Calculated properties

| Compound | Space group | Case | Theory | Remark | Result | expt. |
|---|---|---|---|---|---|---|
| InGaAlN3 | Cm | - | SevenNet-0 (machine-learned potential) | - | lowest optical phonon at the zone centre (negative if imaginary) 134.6 cm⁻¹ | - |
| rhombohedral Nb2Mo2O11 | R-3m | - | SevenNet-l3i5+D3(BJ) (machine-learned potential) | - | elastic constant C44 18.25 GPa; Poisson's ratio (Hill average) 0.273 | - |
| W3MoSe8 | Pmm2 | +1.2% uniaxial strain along [010] | PBE+D3(BJ) | - | longest distance from W to its first shell of neighbours 2.535 Å; mean transverse strain -0.059 % | - |
| rhombohedral ordered Mg0.2Zn0.8S0.8Se0.2 | R3m | +4.5% [0001] uniaxial strain, lateral dimensions fixed | MACE-MPA-0 (machine-learned potential) | - | energy relative to the unstrained cell 15.31 meV/atom; uniaxial stress, positive in tension 4.890 GPa | - |
| Ti2ZrVSe8 | P-3m1 | - | rVV10 | - | energy of formation -1.00 eV/atom | - |
| β-silver iodide | P63mc | - | DFT (PBE) | - | calculated smallest direct gap 1.611 eV | band gap 2.8 eV |
| tetragonal Cs2PbGeI6 | P4/mmm | at p = 1.5 GPa | AM05 | - | mean electron mass 0.13 m_e | - |
| tetragonal CuCo2O3 | I4/mmm | - | DFT (PBE) | not the ground state | density 6.446 g/cm³; mean distance to the nearest neighbour 2.030 Å; lattice constant a 2.865 Å; lattice constant c 14.39 Å; mean distance from the Co site to its 6 nearest neighbours 2.130 Å | - |